Simulation summary

Formula & Symmetry & System & Method & Remark & Result & expt. \\
\hline
Co$_{3}$Ru$_{3}$TiTa & P4mm & - & PET-OMat-S (machine-learned potential) & - & shear modulus (VRH average) 93.23 GPa; VRH Young's modulus 245.3 GPa; elastic constant C$_{11}$ 291.6 GPa; elastic constant C$_{12}$ 169.6 GPa; elastic constant C$_{13}$ 193.3 GPa; elastic constant C$_{33}$ 304.0 GPa & - \\
ordered AlP$_{0.75}$Sb$_{0.25}$ & Cm & - & GFN1-xTB (tight binding) & - & volume per atom 22.0 Å³/atom & - \\
YIn2Al2N5 & Cm & - & PET-OMAD-S+D3(BJ) (machine-learned potential) & - & shear modulus (VRH average) 51.66 GPa; VRH Young's modulus 139.2 GPa; ν$_{H}$ 0.347; longitudinal wave speed c$_{L}$ in a polycrystal 6.342 km s⁻¹; v$_{t}$ (polycrystal) 3.067 km s⁻¹; elastic Debye temperature θ$_{D}$ 432.3 K & - \\
ZrPbO$_{3}$ & Amm2 & under biaxial strain of -3% in the (100) plane & PET-MAD-S 1.6 (machine-learned potential) & - & volume per atom 14.1 Å³/atom & unstrained ZrPbO3 (Amm2): volume 14.36 Å³/atom (diffraction) \\
MoTiSSe$_{3}$ & P3m1 & - & LDA & doubtful & DOS within ~0.2 eV of E$_{F}$ 0.267 states/eV per atom & - \\
willemite-II Si3N4 & I-43d & - & revPBE+D3(BJ) & - & E$_{f}$ -1.22 eV atom⁻¹ & Si3N4 (P63): formation enthalpy -828 kJ/mol, or -1.226 eV/atom (powder, 298.15 K, fluorine combustion calorimetry) \\
Re & Fm-3m & - & GGA-PBE & - & volume per atom 15.0 Å³/atom & Re (P63/mmc): volume 14.71 Å³/atom (diffraction) \\
wurtzite CuCl & P63mc & - & PBE+D3(BJ) & - & volume per atom 19.4 Å³/atom & volume 21.25 Å³/atom (diffraction) \\
ordered CsPbCl$_{1.5}$Br$_{1.5}$ & Pmmm & +2.4% uniaxial deformation along [010] & GGA-PBEsol & - & orientationally averaged effective hole mass (harmonic average) 0.160 m₀; strain energy 2.988 meV per atom; uniaxial normal stress (compression negative) 1.095 GPa & - \\
Ni$_{2}$Ir$_{3}$Ge$_{2}$Si$_{3}$ & Cmmm & - & PBE+D3(BJ) & - & DOS within ~0.2 eV of E$_{F}$ 0.343 states/eV per atom & - \\
L10 AlTi & - & - & optB88-vdW & - & elastic constant C$_{13}$ 84.54 GPa; elastic constant C$_{33}$ 170.1 GPa; elastic constant C$_{44}$ 107.3 GPa; ν$_{H}$ 0.255; longitudinal wave speed c$_{L}$ in a polycrystal 7.259 km s⁻¹; v$_{t}$ (polycrystal) 4.160 km s⁻¹ & AlTi (γ, P4/mmm): Poisson's ratio 0.238 \\
Sr2ZrSnO6 & Fm-3m & - & SevenNet-0 (machine-learned potential) & - & E$_{f}$ -2.75 eV atom⁻¹ & - \\